When La2Y2PSbBi2 (P2/m) (-1.2% biaxial strain in the (100) plane) is calculated with DFT (PBEsol), the cell volume per atom is 29.8 A^3/atom.

Experiment gives unstrained MgO (Fm-3m) a volume of 9.34 Å³/atom (300 K, diffraction). When tetragonal MgO (#136) (uniaxially strained by -0.5% along [110]) is calculated with BLYP+D3, the cell volume per atom is 12.9 A^3/atom.

When monoclinic Hg3NBr3 (#6) is calculated with HISS+SOC, the cell volume per atom is 27.1 A^3/atom.

In experiments on YVO4 (I41/amd), the volume is 13.28 Å³/atom (diffraction). We ran PET-OMat-S (machine-learned potential) on tetragonal YVO4 (#125) and found that its cell volume per atom is 12.1 A^3/atom.